Computed values

Within DFT (PBE), wurtzite GaP [P6_3mc] (biaxially strained by +1.5% in the (0001) plane) (remark: without LO-TO splitting) is found to have a maximum zone-center phonon frequency (no LO-TO splitting) of 349 1/cm. Experiment gives unstrained GaP (F-43m) a highest zone-centre phonon of 364.8 cm⁻¹ (far-infrared ellipsometry).

YScO3 [P3m1] (at the lattice parameters of LaScO3) was studied in WC, where its calculated band gap equals 3.35 eV. Experiment gives YScO3 (phase not stated) a band gap of 5.8 eV (film, co-sputtered on Ge).

ordered InP0.5As0.5 [I-42d] was studied in DFT (PBEsol) (remark: without LO-TO splitting), where its maximum zone-center phonon frequency (no LO-TO splitting) equals 316 1/cm.

Within PET-OMat-S (machine-learned potential), InBAlN3 [P3m1] is found to have a formation energy per atom of -0.38 eV/atom.

Ge2Sn2S3Te [Pmmm] was studied in PET-OMat-S (machine-learned potential), where its formation energy per atom equals -0.22 eV/atom.

Within DFT (PBEsol), CsPbI2Br perovskite [P4/mmm] is found to have a V/N of 46.2 Å³ per atom. In experiments on CsPbI2Br (P21/m), the volume is 48.16 Å³/atom (295 K, diffraction).

Within DFT (PBE), AgVS2 [C2/m] (remark: doubtful: it includes the strain energy of another functional's geometry) is found to have a formation energy per atom of -0.66 eV/atom.

Within DFT (PBEsol), MnIrAl2 [P4/mmm] is found to have a near-Fermi-level density of states (DOS, window half-width ≈ 0.2 eV) of 0.517 states/eV per atom, a Fermi-surface average of vF of 4.159 10⁵ m/s, a spin polarization near the Fermi level of -69.30 %, a Voigt–Reuss–Hill shear modulus of 111.7 GPa, a VRH-averaged elastic modulus E of 283.4 GPa and a C11 of 378.0 GPa.